{"formula": "WHfCN", "sg": "P3m1, trigonal", "xc": "PBEsol", "lattice constant a [Å]": 2.970, "lattice constant c [Å]": 5.758, "density [g/cm³]": 14.66, "mean distance to the nearest neighbour [Å]": 2.203}
{"formula": "Ge3Si11", "sg": "Imm2, orthorhombic", "case": "at 6 GPa", "xc": "PBEsol", "lattice constant a [Å]": 3.801, "lattice constant b [Å]": 3.801, "lattice constant c [Å]": 37.55, "density [g/cm³]": 3.226, "mean distance to the nearest neighbour [Å]": 2.321, "shortest distance from Ge to its first shell of neighbours [Å]": 2.340}
{"formula": "Bi2S3", "case": "two-dimensional (2D) nanosheet", "xc": "r2SCAN", "electron effective mass [electron masses]": 0.16}
{"formula": "Pt2Pb7Sn", "sg": "Cm", "case": "+1% biaxial strain in the (001) plane", "xc": "PBEsol", "volume [Å³ per atom]": 27}
{"formula": "Bi2PbSe4", "case": "two-dimensional (2D) nanosheet, in-plane uniaxial ε = +3%, ⊥ shortest lattice translation", "xc": "SCAN", "electron affinity [eV]": 5.2}
{"formula": "wurtzite CdO", "sg": "P63mc", "case": "+2% biaxial strain in the (0001) plane, other dimensions held", "xc": "PBEsol", "remark": "without LO-TO splitting", "highest zone-center phonon [cm⁻¹]": 408, "measured": "unstrained CdO (rocksalt, Fm-3m): highest zone-centre phonon = 262 cm⁻¹ (infrared measurements)"}
{"formula": "CuAu-I ordered In0.5Ga0.5As", "sg": "P-4m2, tetragonal", "xc": "HSE06", "calculated band gap [eV]": 0.7, "measured": "In0.5Ga0.5As (alloy, F-43m): band gap = 0.75 eV"}
{"formula": "ReW3S4Se4", "sg": "P3m1, trigonal", "xc": "GFN1-xTB (tight binding)", "remark": "doubtful: it relaxed to a cell whose proportions differ from the given one's by over 8%", "density of states within about 0.4 eV of the Fermi level [states/eV per atom]": 0.246}
{"formula": "rock salt AgCl", "sg": "Fm-3m, cubic", "case": "at 2 GPa", "xc": "GFN1-xTB (tight binding)", "remark": "doubtful", "hole mass (harmonic mean over directions) [m_e]": 0.904}
{"formula": "RuZrSr2O6", "sg": "I4/m, tetragonal", "case": "ε_biax = +2.4% in the (001) plane", "xc": "r2SCAN", "strain normal to the (001) plane [%]": -1.416}
{"formula": "Al5NP2As2", "sg": "R3m", "xc": "PET-MAD-S 1.6 (machine-learned potential)", "shear modulus (Hill average) [GPa]": 36.18, "Young's modulus (Hill average) [GPa]": 95.24, "elastic constant C11 [GPa]": 124.9, "elastic constant C12 [GPa]": 80.11, "elastic constant C13 [GPa]": 43.49, "elastic constant C33 [GPa]": 196.4}
{"formula": "Sn2Cu3Ag2Pd", "sg": "Pm, monoclinic", "xc": "PET-MAD-S 1.6 (machine-learned potential)", "shear modulus (Hill average) [GPa]": 28.35, "Young's modulus (Hill average) [GPa]": 78.09, "Poisson's ratio (Hill average)": 0.378, "longitudinal speed of sound in a polycrystal [km/s]": 3.840, "transverse speed of sound in a polycrystal [km/s]": 1.703, "elastic Debye temperature [K]": 227.4}
{"formula": "wurtzite BP", "case": "at 5 GPa", "xc": "LDA", "change in volume [%]": -2.662}
{"formula": "InAlSb2", "sg": "P-4m2", "case": "+1% uniaxial strain along [100], other dimensions held", "xc": "PBE", "remark": "doubtful: the gap is so narrow that the bands may be inverted", "electron effective mass [electron masses]": 0.02}
{"formula": "CoMnZr2Se2", "sg": "R3m, rhombohedral", "case": "ε_biax = -2% in the (0001) plane", "xc": "PBE", "lattice constant a [Å]": 4.077, "lattice constant c [Å]": 20.63, "density [g/cm³]": 7.620, "mean distance to the nearest neighbour [Å]": 2.502, "shortest distance from Zr to its first shell of neighbours [Å]": 2.501, "longest distance from Zr to its first shell of neighbours [Å]": 2.880}
{"formula": "Ni3Co3FeMn", "sg": "R-3m, rhombohedral", "xc": "LDA", "density of states within about 0.2 eV of the Fermi level [states/eV per atom]": 1.347, "spin polarisation near the Fermi level [%]": 0.36, "largest spin moment on one atom [μB]": 2.550}
{"formula": "Sb", "sg": "Im-3m, cubic", "xc": "SevenNet-0 (machine-learned potential)", "energy relative to the Pm-3m structure [meV/atom]": 212.7}
{"formula": "Al9Ir2", "sg": "P2_1/c, monoclinic", "case": "ε_[001] = -1.2%, uniaxial", "xc": "r²SCAN+rVV10", "density of states within about 0.4 eV of the Fermi level [states/eV per atom]": 0.202}
{"formula": "NiAs-type TiS", "case": "ε_biax = +2.25% in the (0001) plane", "xc": "PBE", "remark": "without LO-TO splitting", "highest zone-center phonon [cm⁻¹]": 337}
{"formula": "ThCr2Si2-type Co2PrSi2", "sg": "I4/mmm, tetragonal", "case": "ε_biax = +0.8% in the (001) plane", "xc": "PBE", "remark": "doubtful: the reference from which the result counts may be unsound", "energy relative to the unstrained cell [meV/atom]": -3.653}
{"formula": "ordered ZnSe0.5Te0.5", "sg": "P3m1, trigonal", "case": "ε_biax = +0.75% in the (11-20) plane", "xc": "PBE", "energy relative to the unstrained cell [meV/atom]": 0.713, "mean in-plane stress, positive in tension [GPa]": 0.677}
{"formula": "TiIr2NbO8", "sg": "Cmmm", "case": "at 4 GPa", "xc": "PBE", "lattice constant a [Å]": 6.513, "lattice constant b [Å]": 6.525, "lattice constant c [Å]": 6.233, "density [g/cm³]": 8.188, "mean distance to the nearest neighbour [Å]": 1.993}
{"formula": "NbTaN", "sg": "P31m, trigonal", "xc": "r2SCAN", "formation energy [eV per atom]": -1.1}
{"formula": "Pd3PtSi4", "sg": "Pm, monoclinic", "xc": "PBE", "density of states within about 0.2 eV of the Fermi level [states/eV per atom]": 0.254}